Simulation summary

pyrochlore O₇Ti₂Y₂ by r²SCAN => hole self-trapping energy 0.41 eV, ε_STH − ε_VBM 1.44 eV
W18O49 [P2/m] by r²SCAN => V/N 13.2 Å3/atom [expt.: volume 13.16 Å³/atom (diffraction)]
BiO₂ [C2/c] by DD-RSH-CAM with spin-orbit coupling => offset of the lowest direct gap above the band gap calculated with DD-RSH-CAM 0.05 eV
La₃O₃Sb [C2/m] by r²SCAN => E_f -3.09 eV per atom
NbO₄Ta [I4₁/a] by an optimally tuned hybrid (PBE-based, with a spin-orbit correction) => theoretical difference between the minimum direct gap and the fundamental gap with the optimally tuned hybrid functional 0.20 eV
CuFeO₃ [R3̄] by HSE06 => E_f -1.01 eV per atom
Mg₂O₄Zr [C2/m] by r²SCAN => ρ 3.76 g cm⁻³, energy above the convex hull of competing phases 98 meV/atom, cohesive energy of the solid 6.13 eV per atom
Be₃O₄Zn [I4̄2m] by HSE06 => theoretical band gap 6.37 eV
sulvanite Cu3NbS4 [P-43m] by HSE06 => theoretical smallest direct band-gap energy Eg,dir 3.11 eV, theoretical electronic band gap Eg with SOC included 2.60 eV
(202̄1) LaSi₃Ta surface [P6₃/mmc] by r²SCAN => workfunction 3.76 eV
Cu2SiTe3 [Cc], (010) surface by r²SCAN => surface energy γ 0.39 J/m^2
B₃HfNb [Cmcm], species: O2 by r²SCAN => energy released on O₂ uptake 9.71 eV per molecule, O₂ mass uptake (step 1) 1.3 %
La3InTe6 [Cmc21] by HSE06 => theoretical band gap 1.54 eV
CdGe2O5 [P-1] by r²SCAN+rVV10 => V/N 11.1 Å3/atom
MgCdZn2Te4 [I-4] by HSE06 => theoretical smallest direct band-gap energy Eg,dir 2.31 eV, theoretical electronic band gap Eg with SOC included 2.02 eV
Zn3SeS2 [Cc] by r²SCAN => V/N 20.6 Å3/atom
AsCuGeTe [R3m] by r²SCANh => theoretical band gap 0.00 eV
rock salt NZr by r²SCAN+rVV10 => surface energy for the energetically favored orientation and termination 1.83 J/m^2, work function Φ for the most stable facet and termination 2.18 eV
(100) HfMgN₂ surface [I4₁/amd] by r²SCAN => VBM depth below vacuum 4.14 eV
Cd2Ga2Se5 [P21] by HSE06 => theoretical smallest direct band-gap energy Eg,dir 2.21 eV, theoretical electronic band gap Eg with SOC included 2.08 eV
Li₇O₆Ta [P1] by r²SCAN => E_f -2.40 eV per atom
AlNPr₃ [Pm3̄m], V_N⁰ by r²SCAN (remark: 4f moments left out) => vacancy-induced change in total magnetic moment 0.00 μ_B
AlGaO₂ [R3̄m] by r²SCAN+rVV10 => shear elastic modulus 135 GPa, Young's modulus E 325 GPa
Se₄TeZn₅ [I4̄m2], start: r²SCAN by GW (G0W0@r²SCAN) => theoretical band gap 2.36 eV
Ni₄O₈Sr [R3̄m] by r²SCAN+U => degree of elongation of the equilibrium particle shape 1, flatness of the equilibrium crystal habit 1.17, weighted surface energy of the Wulff shape 0.86 J/m^2, formation energy E_f of 5 nm NPs -1.164 eV per atom
AuCa [Cmcm], V_Ca⁰, Ca-rich by r²SCAN => ΔEf 2.35 eV
ErFe₃Ge₂ [P6/mmm] by r²SCAN (remark: 4f moments left out) => maximum local magnetic moment 2.48 μ_B, magnetic polarization J 0.00 T, abs(P(EF)) 0.00 %, FM stabilisation energy against the most favourable competing order -72 meV per magnetic atom
corundum-type Mg₄Nb₂O₉ by r²SCAN => E_f -3.00 eV per atom [expt.: formation enthalpy -4424 kJ/mol, or -3.057 eV/atom (powder, DSC heat of reaction of MgO with Nb2O5)]
(100) BaO₆Ta₂ surface [Pmma] by HSE06, as a correction to r²SCAN (remark: from the mean of two faces 1.2 eV apart) => EA (HSE06) 2.61 eV, ionisation energy (IE) of the most stable crystal face calculated with HSE06 6.68 eV
Nb3AsTe3 [P63/m] by r²SCAN => degree of elongation of the equilibrium particle shape 1, flatness of the equilibrium crystal habit 1.01, fraction of the Wulff shape covered by the predominant {hkl} family 78 %, weighted surface energy of the Wulff shape 0.669 J/m^2, formation energy E_f of 5 nm NPs -0.504 eV per atom, Wadell sphericity of the Wulff polyhedron 0.93
hexagonal Laves phase Al₂Hf by r²SCAN => V/N 17.1 Å3/atom
(112̄0) InO₆SbZn₂ surface [R3] by HSE06, as a correction to r²SCAN+rVV10 => HSE06-calculated ionization energy (IE) 8.43 eV, EA (HSE06) 5.28 eV